r2SCAN predicts that triclinic copper gold sulfide CuAu3S2 in P-1 has an average volume per atom of 22 Å³ per atom.
As measured, Ti2Cu3 (P4/nmm) has a formation enthalpy of -46.8 kJ/mol (calorimetry). r2SCAN predicts that tetragonal Ti-Cu compound Ti2Cu3 in P4/nmm has a ΔHf of -0.1 eV atom⁻¹.
r2SCAN predicts that tetragonal europium gallium hydride EuGa2H8 in I-4 has a mass density of 3.58 g/cc, an E_hull (compound itself excluded from the hull) of 67 meV/atom and an atomisation energy per atom of 2.59 eV atom⁻¹.
r2SCAN gives rhombohedral K3OCl in R-3 an average volume per atom of 29 Å³ per atom.
r2SCAN gives Mn3ReN4 in P-43m (remark: the magnetic order is undecided) a total magnetic moment per atom of 0.0 Bohr magnetons per atom.
r2SCAN gives Y6Ni2Sn in Immm a mass density of 5.50 g/cc, an E_hull (compound itself excluded from the hull) of 35 meV/atom and an atomisation energy per atom of 4.55 eV atom⁻¹.
r2SCAN gives tetragonal zinc gallium sulfide ZnGa2S4 in P-42m a total magnetic moment per atom of 0.0 Bohr magnetons per atom.
PBEsol with Hubbard-I f levels gives tetragonal sodium europium molybdenum oxide NaEuMo2O8 in I-4m2 a DFT+Hubbard-I bandgap, when zero or bounded by a 4f state of 3.4 eV.
HSE06 predicts that monoclinic strontium lead oxide SrPbO2 in Cc has a computed direct gap Eg^dir of 2.39 eV.
r2SCAN gives cubic Na-In compound NaIn in Fd-3m a total magnetic moment per atom of 0.0 Bohr magnetons per atom.
r2SCAN+rVV10 predicts that B3O4Cl in C2 has a computed band gap of 5.8 eV.
r2SCAN predicts that trigonal cesium lithium cobalt chloride Cs2LiCoCl6 in P-3m1 has a total magnetic moment per atom of 0.0 Bohr magnetons per atom.
r2SCAN+rVV10 predicts that monoclinic thallium silver vanadium oxide Tl2AgVO4 in P2_1/m has a mass density of 7.86 g/cc, an E_hull (compound itself excluded from the hull) of 33 meV/atom and an atomisation energy per atom of 4.56 eV atom⁻¹.
r2SCAN+rVV10 gives monoclinic HfSe2O6 in P2_1/c a ΔHf of -1.8 eV atom⁻¹.
r2SCANh predicts that tetragonal magnesium aluminum chromium oxide MgAlCrO4 in P-4m2 has a largest atomic magnetic moment of 2.43 μ_B, a magnetization of 0.00 T and an energy by which FM order is favored over the best competing order of -33 meV per magnetic atom.
PBEsol+DMFT at 600 K predicts that cubic titanium bromide TiBr3 in Pm-3m (double counting: following, kelvin: 600) has a minimum of the magnetic-ion character at the VBM and at the CBM (DMFT, 0 if gapless or if the gap is set by a wide band) of 0.0 %.